Simulation summary

We ran GGA-PBEsol on Au2InAlS2Se2 (space group C2) (-2% biaxial strain in the (010) plane) and found that its volume is 23.4 A^3/atom. When tetragonal Sc$_{2}$Co (space group I4/mcm) is calculated with GGA-PBEsol, the density of states N(E) averaged over approximately E$_{F}$ ± 0.2 eV is 1.239 states/eV per atom. We ran HSE06 hybrid DFT on Heusler MnCo$_{2}$Si (space group Fm$\bar{3}$m) (+4.5% isotropic strain within the (110) plane) and found that its volume is 11.7 A^3/atom. In experiments on unstrained MnCo2Si (Fm-3m), the volume is 11.09 Å³/atom (diffraction). We ran r2SCAN meta-GGA on NaK2I3 (space group C2/m) and found that its volume is 40.8 A^3/atom. When trigonal In$_{4}$N$_{2}$PSb (space group P3m1) is calculated with r2SCAN meta-GGA, the volume is 22.1 A^3/atom. We ran HSE06 hybrid DFT on Ca2N2F (space group C2/c) (+2% biaxial strain in the (001) plane, other dimensions held) and found that its density of states N(E) averaged over approximately E$_{F}$ ± 0.2 eV is 0.152 states/eV per atom, its strain energy is 5.312 meV atom⁻¹ and its mean in-plane normal stress in the tension-positive convention is 2.757 GPa. We ran GGA-PBEsol on KAgSbCl6 (space group C2) (remark: without LO-TO splitting) and found that its highest-frequency Γ mode without LO–TO splitting is 260 cm^-1. When tetragonal BeGa$_{2}$SiN$_{4}$ (space group I$\bar{4}$2m) is calculated with SevenNet-0 (machine-learned potential), the bulk modulus B is 199 GPa. When Si2CGe (space group Fmm2) (-0.8% uniaxial strain along [001]) is calculated with HSE06 hybrid DFT, the volume is 16.2 A^3/atom. We ran GGA-PBEsol on Cu3Au-type Pt$_{3}$Sn and found that its volume is 16.1 A^3/atom. As measured, it has a volume of 16.00 Å³/atom (diffraction). We ran HSE06 hybrid DFT on orthorhombic MgHg$_{2}$Cd$_{2}$S$_{5}$ (space group Imm2) and found that its volume is 25.1 A^3/atom. We ran LDA+U on rhombohedral NiO (space group R$\bar{3}$m) and found that its magnetic moment per atom is 0.00 μ_B/atom. When tetragonal Mn$_{4}$HgSeTe$_{4}$ (space group I$\bar{4}$) is calculated with HSE06 hybrid DFT (remark: not the ground state), the theoretical E$_{gap}$ is 1.35 eV. We ran MACE-MPA-0 (machine-learned potential) on rhombohedral LiAl$_{2}$NbO$_{6}$ (space group R3) (remark: without LO-TO splitting) and found that its highest-frequency Γ mode without LO–TO splitting is 729 cm^-1. When rhombohedral LaAuSTe (space group R$\bar{3}$m) is calculated with r²SCAN+D3(BJ), the formation energy from the elements is -1.43 eV per atom. When KLi2Bi (space group R-3m) is calculated with TASK, the electron effective mass m* is 0.24 m_0.